First-principles data

We ran GGA-PBEsol on La₂ScAlO₆ (space group I4/m) (at 4 GPa) and found that its electron effective mass m* is 0.66 m0.
When unstrained YNbO4 (β-fergusonite, C2/c) is measured, the density is 5.57 g/cm³ (calculated from cell). We ran GGA-PBEsol on YNbO₄ (space group P2/c) (+0.8% biaxial strain in the (001) plane) and found that its a is 5.132 Å, its unit cell dimension b is 5.439 Å, its length of lattice vector c is 5.255 Å, its mass per unit volume is 5.600 g/cc, its mean nearest-neighbour (NN) spacing is 1.970 Å and its distance from yttrium to the closest atom in its first coordination shell is 2.289 Å.
We ran PW91 on an atomically thin sheet of W₃MoS₇Te (remark: doubtful) and found that its hole effective mass (harmonic mean over directions) is 3.103 m0.
When Cs₂AuInCl₆ (space group Pmn2₁) is calculated with GGA-PBE (remark: doubtful), the hole effective mass (harmonic mean over directions) is 3.673 m0.
In the lab, unstrained NbN (NaCl type, Fm-3m) shows a density of 8.4 g/cm³. In the lab, unstrained NbN (WC type, P-6m2) shows a = 2.95, c = 2.772 Å (N-deficient, NbN0.80-NbN0.90). When WC-type NbN (space group P6̄m2) (+1% uniaxial strain along [1-100]) is calculated with GGA-PBEsol, the a is 2.954 Å, the length of lattice vector c is 2.852 Å, the mass per unit volume is 8.294 g/cc, the mean nearest-neighbour (NN) spacing is 2.216 Å, the distance from nitrogen to the closest atom in its first coordination shell is 2.216 Å and the longest N–X distance (X = first-shell neighbor) is 2.224 Å.
When WSSe (space group Cm) (-1.6% biaxial strain in the (100) plane) is calculated with DFT-LDA (remark: doubtful), the electron effective mass m* is 0.44 m0.
When CdMn₂ZnSe₄ (space group Pm) (+3% biaxial strain in the (100) plane) is calculated with MACE-MPA-0 (machine-learned potential), the average volume per atom is 27 Å^3/atom.
We ran GGA-PBEsol on VNbO₄ (space group Cmmm) (-3% uniaxial strain along [100]) and found that its average volume per atom is 11 Å^3/atom.
In experiments on unstrained SnO2 (rutile, P42/mnm), the band gap is 3.5 eV. When anatase-type SnO₂ (-4.5% biaxial strain in the (100) plane, other dimensions held) is calculated with GW (G₀W₀@PBE), the calculated minimum direct energy gap is 4.784 eV.
Measurements on unstrained InN (P63mc) find a band gap of 0.7 eV (photoluminescence). When rock-salt InN (space group Fm3̄m) (-1.6% uniaxial strain along [001]) is calculated with GGA-PBEsol, the calculated E_g is 0.0 eV.
When FeCoPtNi (space group Pmmm) (-0.75% biaxial strain in the (001) plane) is calculated with SevenNet-l3i5 (machine-learned potential), the total energy per atom referenced to zero strain is 1.328 meV per atom and the mean in-plane stress σ_∥ (positive = tensile) is -2.357 GPa.
When CoSeO₄F (space group C2/c) is calculated with PBE+U, the a is 7.550 Å, the unit cell dimension b is 7.519 Å, the length of lattice vector c is 7.419 Å and the β (conventional cell) is 119.4 °.
When ScSbO₄ (space group Cmmm) (+5.4% shear strain between [001] and [010]) is calculated with WC, the calculated E_g is 1.4 eV.
We ran DFT-LDA on InAl₂F₉ (space group P4/mmm) (at 1.5 GPa) and found that its average volume per atom is 14 Å^3/atom.
We ran r²SCAN on Sn₄ZnSe₅ (space group I4/mmm) (at 3 GPa) and found that its volume strain ε_V is -7.398 %.
As measured, unstrained C (diamond, Fd-3m) has a highest zone-centre phonon of 1332 cm⁻¹ (single crystal, Raman). We ran GFN1-xTB (tight binding) on C (space group R3̄m) (+0.5% uniaxial strain along [11-20]) (remark: without LO-TO splitting) and found that its highest optical phonon frequency at Γ is 1506 cm⁻¹.
We ran GGA-PBEsol on CdMg₃Se₂Te₂ (space group Pm) and found that its mass per unit volume is 4.136 g/cc, its mean nearest-neighbour (NN) spacing is 2.631 Å, its a is 7.601 Å, its unit cell dimension b is 4.400 Å, its length of lattice vector c is 7.616 Å and its β (conventional cell) is 109.4 °.
We ran mBJ on GeZr2O6 (space group C2) (+0.5% uniaxial strain along [001]) (remark: doubtful) and found that its hole effective mass (harmonic mean over directions) is 4.707 m0.
When Ir3Si (space group Pm-3m) is calculated with r²SCAN, the lowest zone-center optical phonon frequency (negative if imaginary) is 61.72 cm⁻¹.
When Ruddlesden-Popper Sr2HfO4 (space group I4/mmm) (+0.8% biaxial strain in the (100) plane) is calculated with MACE-MPA-0 (machine-learned potential), the total energy per atom referenced to zero strain is 1.701 meV per atom and the mean in-plane stress σ_∥ (positive = tensile) is 2.160 GPa.
We ran GGA-PBE on HfPbO₄ (space group Cmmm) (remark: without LO-TO splitting) and found that its highest optical phonon frequency at Γ is 680 cm⁻¹.
We ran r²SCAN on Ga₄PNSb₂ (space group I4̄) (remark: doubtful: it includes the strain energy of another functional's geometry) and found that its formation enthalpy is -0.2 eV atom⁻¹.
When SrCaNb₂O₆ (space group Fm3̄m) is calculated with MACE-MPA-0 (machine-learned potential), the G_H is 71.30 GPa, the Young's modulus E in the Hill approximation is 189.1 GPa, the elastic stiffness coefficient c11 is 356.4 GPa, the elastic stiffness coefficient c12 is 94.07 GPa, the elastic stiffness coefficient c44 is 46.23 GPa and the Poisson's ratio (Hill) is 0.326.
We ran PET-OMAD-S (machine-learned potential) on MgZnTe2 (space group Amm2) (remark: doubtful: it includes the strain energy of another functional's geometry) and found that its formation enthalpy is -0.4 eV atom⁻¹.
When PbSiGe2 (space group P3m1) is calculated with GGA-PBEsol, the formation enthalpy is 0.3 eV atom⁻¹.
We ran GGA-PBEsol on Cd3HgS2Se2 (space group Pmm2) (-1.5% biaxial strain in the (100) plane) (remark: doubtful: the gap is so narrow that the bands may be inverted) and found that its hole effective mass (harmonic mean over directions) is 0.122 m0.
We ran GGA-PBE on In6SbAs5 (space group P3m1) and found that its average volume per atom is 31 Å^3/atom.
When CsRbOs₄O₁₂ (space group I4̄m2) is calculated with MACE-MPA-0 (machine-learned potential) (remark: doubtful; without LO-TO splitting), the highest optical phonon frequency at Γ is 641 cm⁻¹.
When rock-salt SiC is calculated with GFN1-xTB (tight binding), the total energy with respect to the Cm structure is 158.3 meV per atom.
When RbAu₅ (space group P6/mmm) (+5.4% shear strain between [1-100] and [11-20]) is calculated with vdW-DF-cx, the calculated E_g is 0.0 eV.
We ran SevenNet-0 (machine-learned potential) on Ru₂Co₂CuAl₃ (space group P2/m) (remark: without LO-TO splitting) and found that its highest optical phonon frequency at Γ is 347 cm⁻¹.
When AlBNAs (space group P6̄m2) is calculated with PBE+D3(BJ) (remark: without LO-TO splitting), the highest optical phonon frequency at Γ is 955 cm⁻¹.